Computed values

Formula	Symmetry	System	Functional	V/N [A^3/atom]	expt.
CaCu6Si2	P4/mmm, #123	-	r2SCAN	14.1	-
Pb2IrO6	Pnnm, #58	-	r2SCAN	14.2	-
cubic GaSb	-	-	HSEsol	28.1	-
CuIn3Sb2Te2	P-4m2, #115	-	PBEsol	32.1	-
NaVO2	R-3m	-	r²SCAN+U	10.4	-
Mg2Rh3Si	R-3m	-	r2SCAN	15.2	-
Sc2PS	R-3m, #166	-	r2SCAN	18.3	-
Sc2ZrCo	Pnma, #62	-	PBEsol	19.4	-
Zr3N4	C2/m	no spin	r2SCAN	13.6	Zr3N4 (I-43d): volume = 10.94 Å³/atom (diffraction)
CdIn2GeAs4	I-42m, #121	-	r2SCAN	26.9	-
PtGeSe	Pca21, #29	-	r2SCAN	18.6	volume = 18.24 Å³/atom (diffraction)
GeS2	I-42d, #122	-	r2SCAN	24.2	volume = 22.88 Å³/atom (diffraction)
TlF3	Pnma, #62	-	r²SCAN+rVV10	12.2	volume = 12.25 Å³/atom (diffraction)
CdZnTe2	I-42d, #122	-	r2SCAN	31.7	-
Sr2Pd12Si7	P-6	-	r2SCAN	16.0	-
La2MgHfO6	P21/c	-	HSE06	13.1	-
Cu8Ga7WO16	P1, #1	-	r2SCAN	11.7	-
Sc3CoGa3	C2/m	-	r2SCAN	18.3	-
InGa7O12	P-1, #2	-	HSE06	10.9	-
Ti6Tl2O	I4/mmm, #139	-	r2SCAN	16.3	-
ScIn7N8	Cm, #8	-	r2SCAN	15.4	-
Li2IrIn	F-43m, #216	-	r2SCAN	15.3	Li2IrIn (Fm-3m): volume = 17.01 Å³/atom (diffraction)
B20 FeSi	-	-	r2SCAN	11.0	-
BeCdGe2P4	I-4	-	r²SCAN+rVV10	19.7	-